Calculated properties

| formula | space group | measured | theory | volume [Å³ per atom] |
|---|---|---|---|---|
| MoZn2Al | I4/mmm | - | GGA-PBEsol | 14.2 |
| TmScRh₂Te₂ | I4̄2d | - | r²SCAN+rVV10 | 21.1 |
| La₃ScAlS₇ | P6₃ | - | r²SCAN | 23.6 |
| Nb₂V₂O₅ | C2/m | - | r²SCAN+U | 11.2 |
| Nb2GeSi2As | P4mm | - | r²SCAN | 16.2 |
| Sn5P12S5 | P21 | - | r²SCAN+rVV10 | 22.5 |
| InAl₃Sb₄ | P4̄3m | - | r²SCAN+rVV10 | 30.4 |
| K₃Na₂AlGe₂S₈ | P1 | - | r²SCAN | 26.9 |
| Ba2MgNbO6 | Fm-3m | - | r²SCAN | 13.8 |
| Sc₉Ti₃Mo₈Ge₄Si₁₂ | Pm | - | r²SCAN | 16.1 |
| In₄Se₂S₃ | P3̄m1 | - | GGA-PBEsol | 23.2 |
| CaIrO3-type Al2O3 | Cmcm | Al2O3 (R-3c): volume 8.47 Å³/atom (diffraction) | r²SCAN0 | 8.0 |